Simulation summary

At the SevenNet-l3i5+D3(BJ) (machine-learned potential) level, Y2GeSiO7 in C2/m (C2/m ordered phase, 0% dissimilar pairs) shows an energy of formation of -2.97 eV/atom. At the DFT (PBE) level, Hf3Si3N8 in P-6 (remark: doubtful: it includes the strain energy of another functional's geometry) shows an energy of formation of -1.22 eV/atom. At the DFT (PBEsol) level, CrW2CN2 in Amm2 shows an energy of formation of -0.44 eV/atom. At the SevenNet-0 (machine-learned potential) level, CdCuSSe in R3m shows an energy of formation of -0.18 eV/atom. At the DFT (r2SCAN) level, GaAg in Pm-3m shows an energy of formation of 0.13 eV/atom. According to DFT (PBE), Sn3Si3C2Ge4 in Pmm2 (remark: doubtful: it includes the strain energy of another functional's geometry) has an energy of formation of 0.42 eV/atom. According to PBE+D3(BJ), Cs2Se in P63/mmc has an energy of formation of -1.30 eV/atom. At the PET-OMAD-S (machine-learned potential) level, Pt5AlP in P4/mmm shows an energy of formation of -0.64 eV/atom. According to DFT (PBE), PdNi3Ge4 in Pm has an energy of formation of -0.30 eV/atom. At the PET-OMat-S (machine-learned potential) level, TiMoPt4 in F-43m shows an energy of formation of -0.15 eV/atom. According to MACE-MPA-0 (machine-learned potential), NaLaZr2O6 in Cmmm has an energy of formation of -3.24 eV/atom. According to AM05, NaNbWO6 in Imma (remark: doubtful: it includes the strain energy of another functional's geometry) has an energy of formation of -2.34 eV/atom. At the DFT (PBEsol) level, Co3PtSi8 in Pmmm shows an energy of formation of -0.57 eV/atom. At the MACE-MPA-0+D3(BJ) (machine-learned potential) level, GeC2O6 in C2 shows an energy of formation of -1.29 eV/atom. At the DFT (LDA) level, In5PdSn2 in Pmm2 shows an energy of formation of -0.03 eV/atom. At the SevenNet-0 (machine-learned potential) level, LaSn2NbO6 in P4/mmm shows an energy of formation of -1.82 eV/atom. At the DFT (PBE) level, W2NbGeSi5 in Cm shows an energy of formation of -0.32 eV/atom. According to DFT (LDA), MgZn2O3 in Cm (Cm ordered phase, 44% dissimilar pairs) has an energy of formation of -2.11 eV/atom. At the RPBE+D3 level, AlP in R-3m shows an energy of formation of -0.37 eV/atom. As measured, AlP (F-43m) has a formation enthalpy of -0.852 eV/atom (298 K). According to DFT (LDA), orthorhombic PtGe has an energy of formation of -0.51 eV/atom. In experiments on it, the formation enthalpy is -90.79 kJ/mol, or -0.4705 eV/atom (direct synthesis calorimetry). At the DFT (PBEsol) level, PbZnSeTe in R3m shows an energy of formation of -0.27 eV/atom. According to DFT (PBEsol), In2Al2GaSb5 in C2 has an energy of formation of -0.10 eV/atom. According to PET-OMat-S (machine-learned potential), In4N2PSb in Cm has an energy of formation of 0.19 eV/atom. According to DFT (PBE), a two-dimensional (2D) nanosheet of TaSnSe4 (remark: doubtful: it includes the strain energy of another functional's geometry) has an energy of formation of -0.53 eV/atom. According to DFT (PBE), NaGaF4 in I-4m2 has an energy of formation of -2.57 eV/atom. According to PET-OMat-S (machine-learned potential), NbSSe in P-3m1 (P-3m1 ordered phase, 15% dissimilar pairs) (remark: doubtful: it includes the strain energy of another functional's geometry) has an energy of formation of -0.90 eV/atom. At the DFT (PBEsol) level, Ni4ZnAl3 in P4/mmm shows an energy of formation of -0.58 eV/atom. According to PET-OMat-S (machine-learned potential), Ti2TaCu3 in P3m1 has an energy of formation of 0.14 eV/atom. According to vdW-DF-cx, 1T-PtSe2 has an energy of formation of -0.32 eV/atom. According to DFT (LDA), Ag4TiSe2S2 in P-421m has an energy of formation of -0.43 eV/atom. According to SevenNet-l3i5 (machine-learned potential), ZnHfO3 in R3c has an energy of formation of -2.64 eV/atom. At the DFT (LDA) level, Sr2MnReSb4 in I-4m2 shows an energy of formation of -0.31 eV/atom.